Computed values

PBEsol+D3(BJ) run on Cu2GeSe3 [Cc] (remark: doubtful: the gap is so narrow that the bands may be crossed or inverted) finished: theoretical bandgap energy = 0.07 eV; vs experiment: band gap 0.81 eV (300 K, optical absorption edge)